First-principles data

crystal & symmetry & system & theory & remark & volume [Å³/atom] & experimental value \\
\hline
CrFeO3 & R3c & - & DFT (PBE) & - & 9.9 & - \\
cubic cadmium selenide & F-43m & - & DFT (PBE) & - & 29.7 & CdSe (P63mc): volume 28.05 Å³/atom (diffraction) \\
ordered Sn0.5Si0.5O2 & C2 & +3% (100) biaxial strain & DFT (PBE) & - & 19.9 & - \\
ordered Cd0.5Zn0.5S0.5Se0.5 & P3m1 & - & DFT-LDA & - & 23.0 & - \\
ZrNbO4 & P4/mmm & - & DFT (r2SCAN) & - & 10.6 & - \\
HfZrCN & Pm & +2% uniaxial strain parallel to [010] & DFT (PBEsol) & - & 12.2 & - \\
Sn5SiGe6 & P3m1 & - & PET-OMat-S (machine-learned potential) & - & 28.7 & - \\
Ru3NiSi8 & Pmmm & - & MACE-MPA-0 (machine-learned potential) & doubtful: it relaxed to a cell whose proportions differ from the given one's by over 8% & 14.5 & - \\
In5N2Sb3 & R3m & - & DFT (PBE) & - & 27.8 & - \\
ordered CdS0.4Se0.2Te0.4 & I-4m2 & -1.2% uniaxial strain parallel to [001] & Stillinger-Weber (force field) & - & 28.7 & - \\
AsP & Cmc2_1 & - & DFT-LDA & - & 19.3 & - \\
Cu2NiSn & Pmmn & +3% biaxial strain in the (001) plane & PET-MAD-S 1.6 (machine-learned potential) & - & 13.8 & unstrained Cu2NiSn (Fm-3m): volume 13.26 Å³/atom (diffraction) \\
zinc-blende ZnS & F-43m & +3% (001) biaxial strain & PBE+D3(BJ) & - & 19.7 & unstrained ZnS (F-43m): volume 19.09 Å³/atom (diffraction) \\
ideal β-cristobalite silicon dioxide & - & +1.2% uniaxial strain parallel to [111] & DFT (PBEsol) & - & 17.2 & unstrained SiO2 (Fd-3m): volume 15.04 Å³/atom (diffraction) \\
SbFeO3 & R3m & -1.5% uniaxial strain parallel to [0001] & SevenNet-l3i5 (machine-learned potential) & - & 13.4 & - \\
BiBr3 (bismuth tribromide) & P6_3/m & - & DFT (r2SCAN) & - & 36.6 & BiBr3 (C2/m): volume 36.37 Å³/atom (diffraction) \\
Zr3P2S3 & P-62m & -1% uniaxial strain along [0001] & DFT (PBEsol) & - & 19.0 & - \\
MgZn2O3 & I-4m2 & -1.2% biaxial strain in the (001) plane & DFT (PBEsol) & - & 11.7 & - \\
wurtzite InP & P63mc & - & PET-OMat-S+D3(BJ) (machine-learned potential) & - & 25.6 & InP (F-43m): volume 25.27 Å³/atom (diffraction) \\
MnZn2Te3 & Imm2 & - & DFT (PBE) & not the ground state & 30.2 & - \\
K2VGe3O9 & P6_3/m & - & PBE+U & - & 14.8 & - \\
β-silicon nitride & P6_3/m & - & DFT (PBE) & - & 10.6 & volume 10.39 Å³/atom (200 K, diffraction) \\
Gd2Ru3Sn9 & Cmcm & - & PBE+U & - & 22.4 & - \\
LaNi3B4O12 & R32 & - & SevenNet-0 (machine-learned potential) & - & 10.5 & - \\